Computed values

[HSE] Cs2PbSbH(010) [P21/m, No. 11], 13.9 Å thick film (remark: doubtful: the run may have ended in a false, metastable or unconverged electronic or spin state): theoretical smallest direct gap = 1.065 eV
[HSE] Cs2CaCdI6(10-10) [P-3m1, No. 164], 21.4 Å thick film: theoretical smallest direct gap = 3.498 eV
[DFT-LDA] Pb2SeTe [Pmn21], (110) surface, 12.6 Å film (remark: doubtful: the cells may differ in a second way, such as a distortion that only some of them made, so their differences needn't come from the stated change): theoretical smallest direct gap = 0.724 eV [measured: bulk PbSe0.5Te0.5 (alloy, Fm-3m): band gap = 0.3 eV (300 K, optical gap)]
[WC] indium arsenate(110) [I41/amd, No. 141], 9.7 Å thick film: theoretical smallest direct gap = 1.810 eV
[HSE] Ra2ZrO4 [I4/mmm]: theoretical smallest direct gap = 4.760 eV
[HISS] uranyl fluoride [R-3m, No. 166], sheet, 2-layer-thick film: theoretical smallest direct gap = 6.467 eV, hole mass (harmonic mean over directions) = 5.199 m_e
[HSE] Na5GaGe2 [P21/m, No. 11]: theoretical smallest direct gap = 1.013 eV
[HSE] SrMoO4 [P21/c], (001) surface, 10.5 Å film: theoretical smallest direct gap = 5.697 eV
[HISS+SOC] BaAgSbSe3 [P21/m, No. 11]: theoretical smallest direct gap = 1.589 eV
[HSE] ZrPS [P4/nmm], (100) surface, 7.1 Å film: theoretical smallest direct gap = 0.615 eV
[HSE] MgPtO3 [R3c, No. 161]: theoretical smallest direct gap = 2.804 eV
[r²SCAN+rVV10] CoI3 [R-3, No. 148], sheet, 2-layer-thick film: theoretical smallest direct gap = 1.068 eV